DFT results

A neutral Nb vacancy (4-fold site) in Nb5S2 [P-1] (28-atom cell, S-rich) was studied in WC (remark: doubtful: it includes the strain energy of another functional's geometry), where its formation energy equals 0.95 eV.
Within DFT-r2SCAN, the (11-20) surface of Cd2HgO3 [R-3m] (3.4 Å film) is found to have an electron affinity of 4.07 eV.
Ni5Pd2Co [Immm, #71] was studied in DFT-PBEsol, where its bulk modulus equals 214 GPa.
A Ga dopant on an Au site (site 1 of 2) in Au3Y [Pmmn, #59] (1 in 24) was studied in DFT-HSE06 (remark: doubtful: it includes the strain energy of another functional's geometry), where its substitution energy equals 0.17 eV.
beta-hafnium metal was studied in DFT-r2SCAN, where its calculated band gap equals 0.00 eV. In experiments on Hf (P63/mmc), the band gap is 0 eV (a metal, no gap).
MgSrBa2 [P4mm, #99] was studied in MACE-MPA-0 (machine-learned potential), where its elastic constant C44 equals 10.57 GPa, its Poisson's ratio (Hill average) equals 0.231, its longitudinal speed of sound in a polycrystal equals 2.773 km/s, its transverse speed of sound in a polycrystal equals 1.640 km/s and its elastic Debye temperature equals 147.1 K.
Within r2SCAN+D4, a nanosheet of Bi5SbSe3Te6 [Cm, #8] (1 layer) (remark: doubtful: it includes the strain energy of another functional's geometry) is found to have a formation energy of -0.26 eV per atom.
Au2SrP [I-4m2, #119] was studied in DFT-r2SCAN, where its density of states within about 0.4 eV of the Fermi level equals 0.393 states/eV per atom.